DFT results

crystal	space group	case	experiment	functional	remark	highest-frequency Γ mode without LO–TO splitting [1/cm]
As₇Ga₄In₄Sb	Amm2	-	-	PET-OMat-S (machine-learned potential)	without LO-TO splitting	236
titanium germanide (TiGe)	F4̄3m	-	-	PBEsol	without LO-TO splitting	254
LiInS2	Pna21	+2.25% shear strain between [100] and [010]	LiInS2 (Pna21): highest zone-centre phonon = 400 cm⁻¹ (at room temperature, by infrared reflectivity, on a single crystal)	PBE	without LO-TO splitting	361
alpha-Pt₂Si	-	(001) plane strained biaxially by +0.5%	-	PBE	without LO-TO splitting	327
sodium niobium sulfide (NaNbS₂)	P6₃/mmc	(0001) plane strained biaxially by -1.5%	-	PBE	without LO-TO splitting	415
GaAlAsSb	R3m	at 3 GPa	-	PBE	without LO-TO splitting	334
cadmium zinc telluride (Cd₂ZnTe₃)	Imm2	-	-	r2SCAN	without LO-TO splitting	171
Ga2PAs	P3m1	-	-	PBE	without LO-TO splitting	336
intermetallic AlCu	R3̄m	uniaxial [0001] strain of +2.4%	-	EAM (force field)	without LO-TO splitting	298
intermetallic MoSn₂	P6₂22	(0001) plane strained biaxially by +1.6%	-	r2SCAN	without LO-TO splitting	209
orthorhombic B₂Ru	-	-	-	MACE-MPA-0 (machine-learned potential)	without LO-TO splitting	688
lanthanum niobium oxide (LaNbO₄)	I4₁/a	(001) plane strained biaxially by +0.5%	unstrained LaNbO4 (monoclinic fergusonite, C2/c): highest zone-centre phonon = 803.4 cm⁻¹ (powder, 300 K, Raman spectroscopy)	PBE	without LO-TO splitting	780
Cd₃Se₃SnTe	P4mm	-	-	LDA	without LO-TO splitting	166
SnSi3	P-4m2	+0.75% uniaxial strain along [110]	-	PBE	without LO-TO splitting	439
cadmium mercury sulfide (CdHgS₂)	Pmn2₁	-	-	PBE	without LO-TO splitting	269
cubic Cs3AlF6	Fm-3m	-1% uniaxial strain along [110]	-	r2SCAN	without LO-TO splitting	567
In4Se3S	P3m1	-	-	PBE+D3(BJ)	without LO-TO splitting	262
intermetallic NbW₃	Fm3̄m	-	-	SevenNet-l3i5 (machine-learned potential)	without LO-TO splitting	147
Cd₃Hg₃S₅Se	Cm	-	-	Stillinger-Weber (force field)	without LO-TO splitting	368
zirconium vanadium nitride (ZrVN₂)	P4/mmm	-	-	PBEsol	without LO-TO splitting	585
GeO₆SnZn₂	R3	-	-	SevenNet-l3i5 (machine-learned potential)	without LO-TO splitting	657
gallium niobium carbide (GaNbC₂)	R3m	-	-	PBE	without LO-TO splitting	745
intermetallic Al₃Co	Pm3̄m	-	-	PET-OMat-S (machine-learned potential)	without LO-TO splitting	399
zirconium sulfide (ZrS₂)	-	ultrathin sheet	-	LDA	without LO-TO splitting	345
cubic SrHfO3	Pm-3m	-	-	vdW-DF-cx	without LO-TO splitting	599
W5GeSi9	Fmm2	-	-	MACE-MPA-0 (machine-learned potential)	without LO-TO splitting	400
Hg₃SSeTe	P3m1	-	-	SevenNet-0 (machine-learned potential)	without LO-TO splitting	236
SiGe	P-3m1	+2.4% biaxial strain in the (11-20) plane, other dimensions held	Si0.5Ge0.5 (diamond-type random alloy, Fd-3m): highest zone-centre phonon = 490 cm⁻¹ (film, 300 K, Raman scattering)	PBE	without LO-TO splitting	449
CuAlSSe	R3m	-	-	r2SCAN	without LO-TO splitting	533
CdHgZn2S4	P3m1	-	-	Stillinger-Weber (force field)	without LO-TO splitting	449
intermetallic Li₃In	I4/mmm	fixed Li₃Al cell	-	PBEsol	without LO-TO splitting	393
TiWRuAg	P4mm	-	-	PBE	without LO-TO splitting	250